DFT results

Task: estimate the r²SCAN result for Sc2Co3In in P63/mmc.
Answer: V/N 15.9 Å³ per atom

Task: estimate the r²SCAN result for KNaMo6Se6 in P-6.
Answer: V/N 22.5 Å³ per atom

Task: estimate the r²SCAN result for Lu2TiO5 in C2/m.
Answer: V/N 12.3 Å³ per atom

Task: estimate the r²SCAN result for TaRu2B in Fm-3m.
Answer: V/N 13.0 Å³ per atom

Q: What does r2SCAN+U give for Be2MnF6 in I-42m?
A: The V/N is 21.4 Å³ per atom.

Q: What does GGA-PBE give for lead pyrophosphate in C2/m?
A: The V/N is 15.7 Å³ per atom.
Experimentally, Pb2P2O7 (P-1) has a volume of 13.86 Å³/atom (diffraction).

Q: What does r²SCAN give for CsMgF3 in R-3m?
A: The V/N is 16.1 Å³ per atom.

Task: estimate the r²SCAN result for TiNiBC in P4/nmm.
Answer: V/N 9.6 Å³ per atom